{"formula": "GdNi2", "sg": "Fd-3m", "xc": "DFT (PBE)", "site magnetic moment (max.) [μB]": 6.95, "magnetization [T]": 0.00, "absolute value of the spin polarization at EF [%]": 0.0, "magnetic energy difference ΔE = E_other − EFM (lowest-energy other order) [meV per magnetic atom]": -3, "measured": "saturation magnetisation 1.696 T (MgCu2 type, 0 K)"}
{"formula": "half-Heusler LiCaP", "xc": "HSE06 hybrid DFT", "theoretical Eg [eV]": 2.6}
{"formula": "SrCdBi2", "sg": "I4/mmm", "xc": "r2SCAN+rVV10", "ΔEf [eV atom⁻¹]": -0.6}
{"formula": "Mn2Sb2Te5", "sg": "P-3m1", "xc": "r2SCAN+rVV10", "total magnetic moment per atom [Bohr magnetons per atom]": 0.0}
{"formula": "CdP4", "sg": "P21/c", "xc": "DFT (PBE)", "ΔEf [eV atom⁻¹]": -0.1}
{"formula": "Zr2Te3Cl4", "sg": "Cm", "xc": "r2SCAN+D4", "total magnetic moment per atom [Bohr magnetons per atom]": 0.0}
{"formula": "CsTlSe2", "sg": "I4/mcm", "xc": "r2SCAN+rVV10", "density [g cm⁻³]": 6.15, "formation energy with respect to competing phases [meV/atom]": 11, "E_coh [eV atom⁻¹]": 2.97}
{"formula": "NaCaSiO3(OH)", "sg": "P21", "xc": "r2SCAN+rVV10", "volume [Å³/atom]": 11, "measured": "volume 11.62 Å³/atom (diffraction)"}
{"formula": "Ac3Pt4Ge4", "sg": "C2/m", "xc": "DFT (PBEsol)", "ΔEf [eV atom⁻¹]": -1.0}
{"formula": "Li2LaAs", "sg": "Cmcm", "xc": "r2SCAN meta-GGA", "site magnetic moment (max.) [μB]": 0.05, "magnetization [T]": 0.05, "absolute value of the spin polarization at EF [%]": 12}
{"formula": "V5Sb4", "sg": "I4/m", "case": "no spin", "xc": "r2SCAN meta-GGA", "ΔEf [eV atom⁻¹]": -0.2}
{"formula": "CrFe2SnGe2", "sg": "Cmmm", "xc": "r2SCAN meta-GGA", "density [g cm⁻³]": 7.43, "formation energy with respect to competing phases [meV/atom]": 85, "E_coh [eV atom⁻¹]": 3.92, "density of states at the Fermi level [per eV per atom]": 0.46}